{"formula": "Ti-Co-Pt compound Ti4Co5Pt", "sg": "P4/mmm", "case": "+2% equibiaxial strain in (001)", "xc": "PBE", "lattice parameter a [Å]": 3.087, "unit-cell edge length c [Å]": 14.04, "ρ [g cm⁻³]": 8.453, "mean nearest-neighbor separation [Å]": 2.524, "minimum first-shell coordination distance d_min of Pt [Å]": 2.670, "d_max from Pt to its first coordination shell [Å]": 3.087}
{"formula": "ordered Ge0.25Si0.75", "sg": "C2/m", "xc": "r²SCAN", "lattice parameter a [Å]": 12.88, "cell length b [Å]": 3.886, "unit-cell edge length c [Å]": 6.721, "ρ [g cm⁻³]": 3.147, "mean nearest-neighbor separation [Å]": 2.361, "β (conventional cell) [degrees]": 100.0}
{"formula": "ordered Ga2Se0.5Te2.5", "sg": "Cm", "case": "pressure: 4 GPa", "xc": "r2SCAN+D3(BJ)", "lattice parameter a [Å]": 14.93, "cell length b [Å]": 3.845, "unit-cell edge length c [Å]": 8.597, "ρ [g cm⁻³]": 6.738, "mean nearest-neighbor separation [Å]": 2.656, "average of the 5 shortest interatomic distances from the Ga site [Å]": 2.727}
{"formula": "tantalum tungsten nitride (TaW2N3)", "sg": "P-6m2", "case": "+2% [0001] uniaxial strain", "xc": "PBEsol", "lattice parameter a [Å]": 2.863, "unit-cell edge length c [Å]": 17.56, "ρ [g cm⁻³]": 15.74, "mean nearest-neighbor separation [Å]": 2.194, "minimum first-shell coordination distance d_min of N [Å]": 2.168, "d_max from N to its first coordination shell [Å]": 2.245}
{"formula": "titanium bismuth sulfide (TiBi2S6)", "sg": "Fdd2", "case": "+0.75% equibiaxial strain in (001)", "xc": "PBE", "lattice parameter a [Å]": 7.427, "cell length b [Å]": 17.12, "unit-cell edge length c [Å]": 20.52, "ρ [g cm⁻³]": 3.353, "mean nearest-neighbor separation [Å]": 2.250, "minimum first-shell coordination distance d_min of Bi [Å]": 2.509}
{"formula": "calcium magnesium iron oxide (Ca2Mg2Fe9O17)", "sg": "P1", "xc": "PBE+U", "lattice parameter a [Å]": 5.962, "cell length b [Å]": 5.986, "unit-cell edge length c [Å]": 11.36}
{"formula": "ordered InGa0.5Al0.5O3", "sg": "P-6m2", "case": "-3% [11-20] uniaxial strain", "xc": "LDA", "lattice parameter a [Å]": 3.265, "unit-cell edge length c [Å]": 11.95, "ρ [g cm⁻³]": 6.496, "mean nearest-neighbor separation [Å]": 1.937, "minimum first-shell coordination distance d_min of O [Å]": 1.858, "d_max from O to its first coordination shell [Å]": 2.171}
{"formula": "ordered Si2.75Ge0.25N4", "sg": "P1", "case": "+1% [001] uniaxial strain", "xc": "r²SCAN", "lattice parameter a [Å]": 5.635, "cell length b [Å]": 7.783, "unit-cell edge length c [Å]": 7.861, "ρ [g cm⁻³]": 3.377, "mean nearest-neighbor separation [Å]": 1.732, "minimum first-shell coordination distance d_min of N [Å]": 1.714}
{"formula": "Fe2GaO4", "sg": "Imma", "xc": "PBE", "lattice parameter a [Å]": 5.833, "cell length b [Å]": 6.031, "unit-cell edge length c [Å]": 8.520, "ρ [g cm⁻³]": 5.438, "mean nearest-neighbor separation [Å]": 1.963, "minimum first-shell coordination distance d_min of O [Å]": 1.905}
{"formula": "Sc3YIn2Ga3N9", "sg": "P31m", "xc": "PBEsol", "lattice parameter a [Å]": 5.505, "unit-cell edge length c [Å]": 7.708, "ρ [g cm⁻³]": 6.474, "mean nearest-neighbor separation [Å]": 2.177, "minimum first-shell coordination distance d_min of Ga [Å]": 2.072, "d_max from Ga to its first coordination shell [Å]": 2.229}
{"formula": "yttrium scandium aluminum nitride (YSc2AlN4)", "sg": "I4/mmm", "xc": "PBE", "lattice parameter a [Å]": 4.616, "unit-cell edge length c [Å]": 8.837, "ρ [g cm⁻³]": 4.617, "mean nearest-neighbor separation [Å]": 2.155}
{"formula": "magnesium iron fluoride (MgFeF4)", "sg": "Cmmm", "xc": "PBEsol", "lattice parameter a [Å]": 6.693, "cell length b [Å]": 6.841, "unit-cell edge length c [Å]": 3.026, "ρ [g cm⁻³]": 3.743, "mean nearest-neighbor separation [Å]": 1.998, "minimum first-shell coordination distance d_min of Fe [Å]": 2.044}
{"formula": "Co3Cu", "sg": "I4/mmm", "case": "+1.6% biaxial strain in the (110) plane", "xc": "PBEsol", "lattice parameter a [Å]": 3.512, "unit-cell edge length c [Å]": 7.103, "ρ [g cm⁻³]": 9.117, "mean nearest-neighbor separation [Å]": 2.448, "minimum first-shell coordination distance d_min of Co [Å]": 2.448, "d_max from Co to its first coordination shell [Å]": 2.518}
{"formula": "strontium tin zirconium oxide (SrSnZr2O6)", "sg": "P4/mmm", "case": "pressure: 4 GPa", "xc": "PBEsol", "lattice parameter a [Å]": 4.099, "unit-cell edge length c [Å]": 8.206, "ρ [g cm⁻³]": 5.837, "mean nearest-neighbor separation [Å]": 2.217, "average of the 12 shortest interatomic distances from the Sr site [Å]": 2.877}
{"formula": "α-quartz SiO2", "experimental value": "a = 4.913, c = 5.405 Å (quartz, 298 K), density = 2.65 g/cm³ (β-quartz (low-temperature, trigonal), 298 K)", "xc": "PBE", "lattice parameter a [Å]": 5.022, "unit-cell edge length c [Å]": 5.510, "ρ [g cm⁻³]": 2.487, "mean nearest-neighbor separation [Å]": 1.626, "minimum first-shell coordination distance d_min of O [Å]": 1.626, "d_max from O to its first coordination shell [Å]": 1.629}
{"formula": "P", "sg": "Cmce", "case": "-0.5% equibiaxial strain in (010)", "experimental value": "P (Cmce): a = 3.316, b = 10.484, c = 4.379 Å (293 K, diffraction, on the paper's own axes); unstrained P (A17, Cmce): density = 2.69 g/cm³ (293 K)", "xc": "PBE+D3(BJ)", "lattice parameter a [Å]": 3.311, "cell length b [Å]": 10.19, "unit-cell edge length c [Å]": 4.139, "ρ [g cm⁻³]": 2.946, "mean nearest-neighbor separation [Å]": 2.226, "minimum first-shell coordination distance d_min of P [Å]": 2.226}
{"formula": "Cs5Cl3Br2", "sg": "Cmmm", "case": "-1% uniaxial strain along [010]", "xc": "PBEsol", "lattice parameter a [Å]": 5.898, "cell length b [Å]": 28.97, "unit-cell edge length c [Å]": 4.154, "ρ [g cm⁻³]": 4.355, "mean nearest-neighbor separation [Å]": 3.544, "minimum first-shell coordination distance d_min of Cl [Å]": 3.491}
{"formula": "molybdenum chromium silicide (Mo3Cr3Si2)", "sg": "R32", "xc": "PBEsol", "lattice parameter a [Å]": 6.627, "unit-cell edge length c [Å]": 8.106, "ρ [g cm⁻³]": 8.079, "mean nearest-neighbor separation [Å]": 2.399, "minimum first-shell coordination distance d_min of Cr [Å]": 2.342, "d_max from Cr to its first coordination shell [Å]": 2.881}
{"formula": "awaruite (Ni3Fe)", "experimental value": "a = 3.552 Å (ordered Cu3Au type)", "xc": "PBE", "lattice parameter a [Å]": 3.541, "ρ [g cm⁻³]": 8.671, "mean nearest-neighbor separation [Å]": 2.504}
{"formula": "NaAuH2O2", "sg": "Pm", "xc": "PBEsol", "remark": "doubtful", "lattice parameter a [Å]": 3.154}
{"formula": "Na3As-type Rb3Sb", "case": "-1.5% [1-100] uniaxial strain", "experimental value": "unstrained Rb3Sb (Na3As type, P63/mmc): a = 6.29, c = 11.17 Å; unstrained Rb3Sb (cubic): density = 3.64 g/cm³ (X-ray density)", "xc": "PBEsol", "lattice parameter a [Å]": 6.229, "unit-cell edge length c [Å]": 11.15, "ρ [g cm⁻³]": 3.316, "mean nearest-neighbor separation [Å]": 3.649, "minimum first-shell coordination distance d_min of Rb [Å]": 3.597, "d_max from Rb to its first coordination shell [Å]": 4.106}
{"formula": "InAlO3", "sg": "R3c", "xc": "PBEsol", "lattice parameter a [Å]": 5.147, "unit-cell edge length c [Å]": 13.34, "ρ [g cm⁻³]": 6.178, "mean nearest-neighbor separation [Å]": 1.934}
{"formula": "ordered AlSe0.5S0.5", "sg": "Pmn2_1", "case": "-0.8% [100] uniaxial strain", "xc": "PBE", "lattice parameter a [Å]": 3.715, "cell length b [Å]": 9.348, "unit-cell edge length c [Å]": 5.820, "ρ [g cm⁻³]": 2.711, "mean nearest-neighbor separation [Å]": 2.378, "minimum first-shell coordination distance d_min of Se [Å]": 2.445}
{"formula": "MgAl2SiO6", "sg": "P-3m1", "case": "+1.5% equibiaxial strain in (0001)", "xc": "PBE+D3(BJ)", "lattice parameter a [Å]": 2.945, "unit-cell edge length c [Å]": 13.77, "ρ [g cm⁻³]": 3.248, "mean nearest-neighbor separation [Å]": 1.814, "minimum first-shell coordination distance d_min of Al [Å]": 1.696, "d_max from Al to its first coordination shell [Å]": 1.808}